Crystal; Symmetry; Case; observed; Method; Volume per atom [Å3/atom]
TeSeO4; Ima2; -4.5% biaxial strain in the (100) plane; unstrained TeSeO4 (P1): volume = 15.14 Å³/atom (diffraction); r²SCAN; 14
Sc4RuCo; I422; at 8 GPa; -; r²SCAN; 18
C12H4F4Cl2O2; P-1; at 2 GPa; -; rVV10; 11
FeZrYGe2; C2/m; -; -; r2SCAN+rVV10; 18
Ga2In2N3As; Pm; -; -; PET-MAD-S 1.6 (machine-learned potential); 18
Rh3Sr4P; Pmm2; -; -; r2SCAN+rVV10; 27
sodium hexafluorotantalate; R-3m; -; -; r²SCAN; 16
ReCoAs2; P63/mmc; -; -; r²SCAN; 15
Ti2VTaSe8; P-1; -; -; r2SCAN+rVV10; 22
SbCl5; P63/mmc; at 1 GPa; SbCl5 (P63/mmc) at ambient pressure: volume = 32.43 Å³/atom (diffraction); r2SCAN+D4; 29
Pt2B; Pnnm; at 8 GPa; -; r²SCAN; 13
AuHfB4; P6/mmm; -; -; MS2; 10
ordered Hf0.5Ti0.5Zr2Si2; P4/m; -2% biaxial strain in the (001) plane; -; HSE03; 18
Zn5Fe; Cmmm; -; -; PBEsol; 13
2H-niobium(IV) sulfide; P63/mmc; -2% uniaxial strain along [11-20]; -; optB88-vdW; 19
TaNiGa; F-43m; -; -; r²SCAN; 15
Cd3SnSSe3; I4mm; -; -; MACE-MPA-0 (machine-learned potential); 24
TlInF6; R-3; -; -; r²SCAN; 15
NbMo; C2/m; -; -; r²SCAN; 17
Rh3IrCaSr; R3m; +1% biaxial strain in the (11-20) plane; -; PET-MAD-S 1.6 (machine-learned potential); 19
Co2Pt2Mo3Ta; Fmm2; -; -; r²SCAN; 14
ordered ZrMo1.5W0.5O8; P1; -1% biaxial strain in the (001) plane; -; r²SCAN; 13
Mo3Au5; Pmm2; -; -; HSE06; 17
Zn2MgSe2Te; P3m1; -; -; SevenNet-l3i5 (machine-learned potential); 27
Co; Fm-3m; -; volume = 11.13 Å³/atom (diffraction); LDA; 10
barium lithium orthosilicate; I-42m; -1% biaxial strain in the (100) plane; unstrained Li2BaSiO4 (P63cm): volume = 12.55 Å³/atom (298 K, diffraction); PET-OMat-S (machine-learned potential); 13
Ni3Ru7; P-6m2; -; -; PBEsol; 13
Ge5SiC4; Imm2; at 9 GPa; -; GFN1-xTB (tight binding); 14
CuRb2Po2; Ibam; +1.5% biaxial strain in the (001) plane; -; r²SCAN; 41
GaSiTe3; C2/m; -; -; r2SCAN+D3(BJ); 29
AlCu3; P63/mmc; -1.5% biaxial strain in the (10-10) plane; -; PET-MAD-S 1.6 (machine-learned potential); 12
CuO; P42/mmc; +2.25% biaxial strain in the (110) plane; unstrained CuO (C2/c): volume = 10.13 Å³/atom (diffraction); optB86b-vdW; 11